DFT results

Compound; Symmetry; Case; Theory; Remark; Highest Γ-point phonon frequency [1/cm]; lab value
AlInN₂; P3m1; uniaxial [11̄00] strain of +2.25%; DFT-PBEsol; without LO-TO splitting; 699; -
cubic AlCs₃F₆; -; uniaxial [111] strain of +1%; DFT-PBEsol; without LO-TO splitting; 547; -
WSSe; P3̄m1; under uniaxial strain of +2.4% in the [11̄00] direction, other dimensions fixed; PET-MAD-S 1.6+D3(BJ) (machine-learned potential); without LO-TO splitting; 412; WSSe (Janus 2H-type monolayer, P3m1): highest zone-centre phonon = 423 cm⁻¹ (monolayer, 10 K, Raman)
CaF2-type NiSi₂; -; uniaxial [110] strain of -0.75%; MACE-MPA-0 (machine-learned potential); without LO-TO splitting; 275; -